Computed values

Within PET-OMat-S (machine-learned potential), Ni4 Ru1 (space group Immm) (remark: without LO-TO splitting) is found to have a highest zone-center phonon of 263 cm⁻¹.
Within PET-OMat-S (machine-learned potential), Al1 C3 Nb2 Ti1 (space group R3m) (remark: without LO-TO splitting) is found to have a highest zone-center phonon of 670 cm⁻¹.
Al2 Ir3 Ta1 (space group P6₃/mmc) was studied in DFT (PBEsol), where its volume equals 15 Å³ per atom.
Within SCAN+rVV10, BaSr2Lu2O6 (space group I4/mmm) (remark: doubtful: it includes the strain energy of another functional's geometry) is found to have a formation energy of -3.3 eV per atom.
P1 Rh1 S1 (space group Pmn2₁) was studied in HSE06 hybrid DFT, where its calculated band gap equals 1.2 eV.
Ba1 O8 Se2 Tl2 (space group R-3m) was studied in r2SCAN meta-GGA, where its volume equals 17 Å³ per atom.
B6 Ca1 Cr1 V1 (space group Imm2) ((001) plane strained biaxially by +0.8%) was studied in HSE12s, where its calculated band gap equals 0.0 eV.
Within r2SCAN meta-GGA, Co2 Ge4 Ti3 (space group C2/m) (remark: doubtful: it includes the strain energy of another functional's geometry) is found to have a formation energy of -0.4 eV per atom.
TiAu2 (space group I4/mmm) (+2.4% shear strain between [100] and [001]) was studied in DFT (PBEsol), where its magnetic moment equals 0.1 μB per atom.
ZrMo2O8 (space group P-3m1) (-1% uniaxial strain along [11-20]) was studied in rev-vdW-DF2, where its electron effective mass equals 0.87 electron masses.
Ag1 In2 Na1 Se4 (space group Ama2) was studied in WC (remark: doubtful: it includes the strain energy of another functional's geometry), where its formation energy equals -0.5 eV per atom.
Within DFT-LDA, Cl4 K1 Tl1 (space group I4₁/a) (under biaxial strain of +4.5% in the (100) plane, other dimensions fixed) is found to have a calculated band gap of 2.3 eV.
Within PET-OMat-S (machine-learned potential), Al3 Cu2 Ni1 (space group P4/mmm) is found to have a formation energy of -0.4 eV per atom.
Mg2ScCrO6 (space group C2/m) was studied in r2SCAN meta-GGA, where its volume equals 10 Å³ per atom.
Within DFT (PBEsol), In1 S5 Sc1 Te1 (space group P1) is found to have an electron effective mass of 1.10 electron masses.
Within HSE06 hybrid DFT, Mg4 Mn3 S6 Se1 (space group R3m) (cell parameters taken from Mg₄Hg₃S₆Se) is found to have a largest spin moment on one atom of 4.552 μB.
Within HSE06 hybrid DFT, Y2BiO2 (space group I4/mmm) is found to have a volume of 20 Å³ per atom.
ordered Ga₀.₆In₀.₄ (space group R-3m) was studied in BLYP, where its density of states within about 0.2 eV of the Fermi level equals 0.390 states/eV per atom.
Cl6 K2 Ta1 (space group Fm-3m) ((110) plane strained biaxially by -1%) was studied in DFT (PBEsol), where its volume equals 25 Å³ per atom. In experiments on unstrained Cl6 K2 Ta1 (Fm-3m), the volume is 27.72 Å³/atom (293 K, diffraction).
Cu1 Fe3 Pt12 (space group P4/mmm) was studied in DFT-LDA (remark: not the ground state), where its magnetic moment equals 0.8 μB per atom.
ZrAuSn (space group P-6m2) was studied in r2SCAN meta-GGA, where its formation energy equals -0.5 eV per atom.
A sheet of Ge2SSe was studied in DFT-LDA, where its ionization energy equals 4.5 eV.
Al1 Cd2 Li1 Se4 (space group I-4) was studied in PET-MAD-S 1.6 (machine-learned potential), where its elastic constant C44 equals 24.69 GPa, its Poisson's ratio (Hill average) equals 0.315, its longitudinal speed of sound in a polycrystal equals 3.831 km/s, its transverse speed of sound in a polycrystal equals 1.991 km/s and its elastic Debye temperature equals 225.0 K.
Within r2SCAN+D4, ordered AgZnAl₀.₅Ga₀.₅Te₃ (space group P1) is found to have a volume of 30 Å³ per atom.